Computed values

According to DFT (LDA), trigonal Al2 Lu1 O6 Y1 in P$\bar{3}$m1 (+1.6% biaxial strain in the (0001) plane) has a reciprocal of the direction-averaged inverse hole effective mass of 1.139 m_e.
At the PBE+D3 level, ordered AlSb<sub>0.75</sub>As<sub>0.25</sub> in Amm2, orthorhombic shows a calculated E<sub>g</sub> of 0.5 eV.
At the optB88-vdW level, ordered W<sub>0.5</sub>Mo<sub>0.5</sub>PBr in P-6m2, hexagonal (at 1.5 GPa) shows a mean density of states in a window of roughly ±0.2 eV centred on E<sub>F</sub> of 0.958 states/eV per atom.
According to DFT-PBEsol, HfTi<sub>2</sub>NbSi<sub>8</sub> in Pm, monoclinic has an average volume per atom of 15 Å3/atom.
According to PET-OMAD-S+D3(BJ) (machine-learned potential), GeSi<sub>2</sub>O<sub>6</sub> in C222, orthorhombic (uniaxially strained by +3% along [001]) has an average volume per atom of 15 Å3/atom.
According to DFT-PBEsol, PbSb2O6-type CaSb2O6 in P-31m has an average ε<sub>∞</sub> of 3.700, a polarization-averaged long-wavelength refractive index of 1.923 and a double refraction (n<sub>e</sub> − n<sub>o</sub>) of -0.216.
When Ga2Se2Te (I41md) is measured, the volume is 28.26 Å³/atom (diffraction). According to PBE+D3, Ga2Se2Te in R-3m has an average volume per atom of 24 Å3/atom.
At the DFT (LDA) level, MoPt<sub>5</sub> in Cm, monoclinic ((001) plane strained biaxially by +1%) shows an average volume per atom of 15 Å3/atom.
At the SevenNet-0 (machine-learned potential) level, ordered Mg<sub>0.5</sub>Zn<sub>0.5</sub>SnO<sub>3</sub> in R3, rhombohedral shows a bulk modulus B<sub>0</sub> of 143 GPa.
At the MACE-MPA-0 (machine-learned potential) level, ordered CuIn<sub>0.5</sub>Ga<sub>0.5</sub>O<sub>2</sub> in P2/m, monoclinic shows a G<sub>Hill</sub> of 46.07 GPa and a Hill-averaged Young's modulus of 123.5 GPa.
According to DFT (LDA), ordered Sn<sub>0.125</sub>Si<sub>0.875</sub>C in Cm, monoclinic (uniaxially strained by -3% along [001]) has a reciprocal of the direction-averaged inverse hole effective mass of 2.125 m_e.
At the PBE+U level, K3Na3MnO4 in P63mc shows a maximum local spin moment of 4.490 Bohr magnetons.
According to rSCAN, IrPtSi2 in Pmm2 has a mean density of states in a window of roughly ±0.4 eV centred on E<sub>F</sub> of 0.318 states/eV per atom.
At the PET-OMAD-S (machine-learned potential) level, NbZrCN in P4/mmm, tetragonal shows a ΔH<sub>f</sub> of -1.3 eV atom⁻¹.
Measurements on unstrained ZrFe6Ge6 (P6/mmm) find an ordered moment of 1.96 μB (for Fe, 2 K, powder neutron diffraction). At the DFT-PBEsol level, ZrFe<sub>6</sub>Ge<sub>6</sub> in P6/mmm, hexagonal ((11-20) plane strained biaxially by -1.2%) shows a mean density of states in a window of roughly ±0.4 eV centred on E<sub>F</sub> of 0.984 states/eV per atom, a DOS spin polarization near E<sub>F</sub> of -40.70 %, a maximum local spin moment of 1.381 Bohr magnetons, an E<sub>strain</sub> of 4.226 meV per atom and an average in-plane stress (σ<sub>xx</sub> + σ<sub>yy</sub>)/2 (tensile > 0) of -4.035 GPa.
When NiO (Fm-3m) is measured, the volume is 9.08 Å³/atom (diffraction). At the DFT-PBE level, nickel oxide in R-3m, rhombohedral shows an average volume per atom of 9 Å3/atom.